First-principles data

Within HSE06+D3(BJ), Pt$_3$TeS$_2$Se$_3$ [#8] (uniaxial strain ε = -2% along [010]) is found to have a density of states within about 0.2 eV of the Fermi energy of 0.109 states/eV per atom, a ΔE vs. the undeformed cell of 3.719 meV/atom and a stress along the uniaxial loading direction (positive for tension) of -3.029 GPa.
Within r²SCAN, Ca2HgNP [P4/mmm] is found to have a B$_0$ of 73 GPa.
Na$_2$PdS$_2$ [#71] was studied in r²SCAN (remark: doubtful), where its electron effective mass equals 0.43 m0.
Within HSE, VNb4 [R-3m] is found to have a density of states within about 0.2 eV of the Fermi energy of 1.259 states/eV per atom.
CdGaAlSSe$_3$ [#1] (under biaxial strain of +2% in the (001) plane, other dimensions fixed) was studied in SevenNet-0 (machine-learned potential) (remark: without LO-TO splitting), where its top zone-centre optical mode equals 374 cm-1.
Within Stillinger-Weber (force field), zinc monoselenide [#160] ((0001) biaxial strain, ε = -1%) (remark: without LO-TO splitting) is found to have a top zone-centre optical mode of 342 cm-1. As measured, unstrained ZnSe (zinc blende, F-43m) has a highest zone-centre phonon of 205 cm⁻¹ (powder, 300 K, Raman scattering).
Within GGA-PBEsol, TaNb3Au2 [Amm2] (on the lattice of TaMo3Au2) is found to have a density of states within about 0.2 eV of the Fermi energy of 0.548 states/eV per atom.
Within SevenNet-l3i5 (machine-learned potential), MAX-phase Ta$_2$GaC ((0001) biaxial strain, ε = +2.4%) is found to have a ΔE vs. the undeformed cell of 10.77 meV/atom and an average in-plane normal stress (+ tensile, − compressive) of 4.791 GPa.
Within GGA-PBEsol, ScCu$_2$InO$_4$ [#164] is found to have a wavenumber of the lowest-lying optical phonon at the Brillouin zone centre (negative if imaginary) of 43.42 cm-1 and a directionally averaged lattice thermal conductivity κ$_L$ at room temperature of 17.09 W/(m·K).
Na$_2$YBiO$_4$ [#10] (P = 2.5 GPa) was studied in r2SCAN+D3(BJ)-ATM, where its wavenumber of the lowest-lying optical phonon at the Brillouin zone centre (negative if imaginary) equals 59.45 cm-1, its one-third of the trace of the high-frequency dielectric tensor equals 4.210 and its directionally averaged long-wavelength refractive index equals 2.052.
Mg$_3$Cd$_3$HfO$_8$ [#12] was studied in optB88-vdW, where its E$_f$ equals -2.35 eV atom⁻¹.
Within PET-OMat-S (machine-learned potential), BaSr2Mn2O8 [R3m] is found to have a maximum zone-centre vibrational frequency of the computational cell of 854.1 cm-1.